DFT results

- ZrSi5Ge6 (Cm): SevenNet-l3i5 (machine-learned potential) compression modulus 66 GPa
- Cs2FI (R-3m): PET-MAD-S 1.6 (machine-learned potential) compression modulus 14 GPa
- Au3CuSn4 (P-3m1): PBE compression modulus 75 GPa
- SnGeSi4N8 (R3m): PET-MAD-S 1.6 (machine-learned potential) compression modulus 260 GPa
- yttrium orthotantalate (YTaO4) (C2/m): MACE-MPA-0 (machine-learned potential) compression modulus 143 GPa
- RuNiAl2 (P4/mmm): PET-OMat-S (machine-learned potential) compression modulus 170 GPa
- Ag2CdGeSe4 (P1): PET-OMat-S (machine-learned potential) compression modulus 46 GPa
- face-centered cubic elemental ruthenium: PBE compression modulus 304 GPa; vs measured: Ru (hcp, P63/mmc): bulk modulus 320.8 GPa
- MgAl3B8 (C2/m): PET-OMat-S (machine-learned potential) compression modulus 183 GPa
- LuCo3Ag2 (P6/mmm): PET-OMat-S (machine-learned potential) compression modulus 121 GPa
- TaWCo6 (P-6m2): PET-OMat-S (machine-learned potential) compression modulus 243 GPa
- rock-salt lanthanum monotelluride (Fm-3m): PBE compression modulus 54 GPa; vs measured: bulk modulus 60.6 GPa
- Ba3Bi2O6 (I4/mmm): MACE-MPA-0 (machine-learned potential) compression modulus 67 GPa
- Co2AlNi (Pmmm): EAM (force field) compression modulus 108 GPa
- YIn2N3 (P-3m1): PBE compression modulus 156 GPa
- MgSnS2 (P4/mmm), on the lattice of MgSnSe2: PBE compression modulus 34 GPa
- rock-salt stannous sulfide: r2SCAN compression modulus 61 GPa; vs measured: SnS (Pnma): bulk modulus 38.68 GPa (polycrystal, 97% dense, ultrasonic speeds)
- ZrZn2In (P4/mmm): PBEsol compression modulus 105 GPa
- Ba3S2Se (P-6m2): PET-MAD-S 1.6 (machine-learned potential) compression modulus 42 GPa
- CsRbOs4O12 (I-4m2): MACE-MPA-0 (machine-learned potential) (remark: doubtful) compression modulus 117 GPa
- ZrNbSi4 (C2/m): SevenNet-0 (machine-learned potential) compression modulus 145 GPa
- ordered Ti0.75Hf1.25C (P3m1): PET-OMat-S (machine-learned potential) compression modulus 136 GPa
- wurtzite MgTe (P63mc): PET-OMat-S (machine-learned potential) compression modulus 33 GPa
- NiAs2O6 (P-31m): SevenNet-0 (machine-learned potential) compression modulus 138 GPa